Calculated properties

francium rubidium tantalum oxide (FrRb2TaO4) in #121, biaxially strained by -2% in the (001) plane by PET-MAD-S 1.6 (machine-learned potential) → energy difference ΔE with respect to the unstrained lattice 2.295 meV per atom, avg. in-plane stress (+ = tension) -0.803 GPa
intermetallic FePt3 in #139 by r2SCAN meta-GGA → formation energy per atom -0.25 eV per atom; vs observed: FePt3 (Pm-3m): formation enthalpy = -82.6 kJ/mol (give or take 0.024)
Pt2HfS3Se3 in #8 by r2SCAN+D3(BJ) → computed band-gap energy 0.86 eV
aluminum vanadate (AlVO4) in #63 by PET-OMAD-S (machine-learned potential) → G_VRH 86.82 GPa, polycrystalline Young's modulus (Hill) 206.3 GPa, isotropic Poisson ratio (VRH) 0.188, v_L (polycrystal) 7.878 km s⁻¹, polycrystalline shear wave velocity 4.881 km s⁻¹, Debye temperature derived from elastic moduli 725.4 K